Calculated properties

Formula; Space group; Functional; Volume per atom [Å³ per atom]; experimental value
ScTa2CN2; R-3m; r2SCAN; 11; -
LiCa2Pd3; R-3m; r2SCAN; 19; -
trifluorosulfonium tetrafluoroborate ((SF3)(BF4)); P31c; r²SCAN+rVV10; 15; (SF3)(BF4) (Pnma): volume = 13.77 Å³/atom (diffraction)
CaMgTaN3; Cc; r²SCANh; 15; -
beta-KSiH3; Pnma; r2SCAN; 16; volume = 16.26 Å³/atom (diffraction)
Hf3N4H; P4mm; r2SCAN; 11; -
Cs2LiRh2ZnAs2Se2; P-4m2; r2SCAN; 25; -
rock-salt titanium carbide; Fm-3m; r2SCAN; 10; volume = 10.13 Å³/atom (diffraction)